Calculated properties

Sc3CrO6 (R-3) by PBEsol -> ΔH_f -3.23 eV/atom
Zr2Ga (I4/mcm) by r²SCAN0 -> ΔH_f -0.56 eV/atom; vs experimental value: formation enthalpy -160 kJ/mol (give or take 0.022, by direct synthesis calorimetry)
scheelite zirconium germanate by PBE+D3 -> ΔH_f -2.60 eV/atom
thallium arsenic selenide (R3m) by vdW-DF2 -> ΔH_f -0.37 eV/atom
A15 Nb3Au by RPBE -> ΔH_f -0.10 eV/atom
CsCeCdSe3 (Cmcm) by vdW-DF2 -> ΔH_f -1.47 eV/atom
LuCd4O(BO3)3 (Cm) by r²SCAN+rVV10 -> ΔH_f -2.28 eV/atom
EuRu4Sb12 (Im-3) by r²SCAN, corrected for spin-orbit coupling -> ΔH_f -0.36 eV/atom